Computed values

At the SCAN level, huebnerite manganese(II) tungstate shows a heat of formation of -2.3 eV/atom. When it is measured, the formation enthalpy is -1305 kJ/mol (monoclinic, 298 K).

According to r²SCANh, Mg48Si34O85(OH)62 (Pm) has a heat of formation of -2.5 eV/atom. Experiment gives Mg48Si34O85(OH)62 (Pm) a formation enthalpy of -71364 kJ/mol (antigorite, 298.15 K).

According to DFT (PBEsol), Ag2 Lu1 (I4/mmm) has a heat of formation of -0.3 eV/atom.

At the PET-OMATPES (a learned potential that was trained on r²SCAN), at its own relaxed structure and not DFT's level, L21 Ni$_{2}$MnSn shows a heat of formation of -0.3 eV/atom. Measurements on it find a formation enthalpy of -119 kJ/mol (give or take 0.03, by high-temperature direct reaction calorimetry).

According to r²SCANh, benitoite (BaTiSi$_{3}$O$_{9}$) has a heat of formation of -3.2 eV/atom.

According to r²SCAN+D4, rhombohedral antimony tritelluride (R$\bar{3}$m) has a heat of formation of -0.1 eV/atom. As measured, it has a formation enthalpy of -56.5 kJ/mol (rhombohedral, 298 K).

According to revPBE+D3, Gd-211 (Gd-211) has a heat of formation of -2.6 eV/atom.

At the PBE+D3 level, spinel mercury thioindate shows a heat of formation of -0.5 eV/atom.

At the PBE0 level, Cs1 Er1 Se3 Zn1 (Cmcm) shows a heat of formation of -1.6 eV/atom.

At the vdW-DF2 level, NaI (sodium iodide) (Fm$\bar{3}$m) shows a heat of formation of -1.4 eV/atom. Experiment gives NaI (Fm-3m) a formation enthalpy of -69 kcal/mol, or -1.5 eV/atom (rock salt).

According to PET-MAD (a learned potential that was trained on r²SCAN), at its own relaxed structure and not DFT's, Ru2 Si1 Ti1 (Fm$\bar{3}$m) has a heat of formation of -1.0 eV/atom.

According to DFT (PBE), copper(II) aluminate spinel has a heat of formation of -2.2 eV/atom. In the lab, it shows a formation enthalpy of -1823 kJ/mol (298 K).

According to MS2, orthorhombic silicon(IV) selenide (Ibam) has a heat of formation of -0.4 eV/atom. In the lab, it shows a formation enthalpy of -0.61 eV/atom (298 K, thermochemical tables).

According to BLYP, L12 CrPt3 (Pm-3m) has a heat of formation of -0.3 eV/atom.

According to r²SCAN+D4, Ba2ZnSi2O7 (C2/c) has a heat of formation of -3.0 eV/atom.

According to revPBE, alpha-cerium dicarbide has a heat of formation of -0.2 eV/atom. As measured, it has a formation enthalpy of -97.1 kJ/mol (tetragonal, 298 K).

According to MS2, monticellite (calcium magnesium orthosilicate) (Pnma) has a heat of formation of -3.0 eV/atom. As measured, it has a formation enthalpy of -540.6 kcal/mol (monticellite, 298 K).

At the DFT-LDA level, cyanospinel mercuric potassium cyanide shows a heat of formation of 0.1 eV/atom. Experimentally, it has a formation enthalpy of -32.2 kJ/mol.

At the DFT (PBEsol) level, columbite-type calcium metaniobate shows a heat of formation of -2.9 eV/atom. When it is measured, the formation enthalpy is -2664 kJ/mol (powder, 298.15 K).

At the revPBE level, MnB$_{4}$ (manganese tetraboride) (P2$_{1}$/c) shows a heat of formation of -0.3 eV/atom.

At the DFT (PBE) level, ZnSeO$_{3}$ (zinc selenite) (Pbca) shows a heat of formation of -1.1 eV/atom. In experiments on ZnSeO3 (α), the formation enthalpy is -636.8 kJ/mol (298 K, approximate, derived from dissolution enthalpy, acid solution calorimetry).

According to B3LYP, B1 lutetium mononitride has a heat of formation of -1.9 eV/atom. Experiment gives LuN (Fm-3m) a formation enthalpy of -339 kJ/mol (rock salt).

According to HSE06, corrected for spin-orbit coupling, L12 ThRh$_{3}$ has a heat of formation of -0.9 eV/atom. Experimentally, it has a formation enthalpy of -321.7 kJ/mol (cubic, 298 K).

At the LAK level, bismuthinite (bismuth trisulfide) (Pnma) shows a heat of formation of -0.4 eV/atom. In experiments on it, the formation enthalpy is -143.1 kJ/mol (orthorhombic, 298 K).

According to B3LYP, F6 Gd1 K3 (P2$_{1}$/c) has a heat of formation of -3.6 eV/atom.

According to r²SCAN, corrected for spin-orbit coupling, BiTeCl (P63mc) has a heat of formation of -0.6 eV/atom. Experiment gives it a formation enthalpy of -165.2 kJ/mol (298 K, from decomposition vapour pressure data).

At the optB86b-vdW level, alpha-pentatantalum trisilicide (I4/mcm) shows a heat of formation of -0.6 eV/atom. As measured, Ta5Si3 (I4/mcm) has a formation enthalpy of -334.7 kJ/mol (tetragonal, 298 K).

According to DFT (r2SCAN), NaCl-type thorium monosulphide has a heat of formation of -2.0 eV/atom. Experiment gives ThS (Fm-3m) a formation enthalpy of -94.5 kcal/mol (single crystal, 298 K).

At the LAK level, melilite-type Sr$_{2}$CdGe$_{2}$OS$_{6}$ shows a heat of formation of -1.4 eV/atom.

According to MS2, KBO$_{2}$ (potassium metaborate) (R$\bar{3}$c) has a heat of formation of -2.3 eV/atom. As measured, it has a formation enthalpy of -981.6 kJ/mol (298.15 K).

At the hybrid DFT (HSE06) level, Mn3Al2Si3O12 (Ia-3d) shows a heat of formation of -2.7 eV/atom. As measured, Mn3Al2Si3O12 (Ia-3d) has a formation enthalpy of -5695 kJ/mol (polycrystal).

According to optB86b-vdW, delta-aluminum oxide hydroxide (Pmn2$_{1}$) has a heat of formation of -2.4 eV/atom. Experimentally, Al2O3(H2O) (boehmite, Cmcm) has a formation enthalpy of -1974.8 kJ/mol (298 K).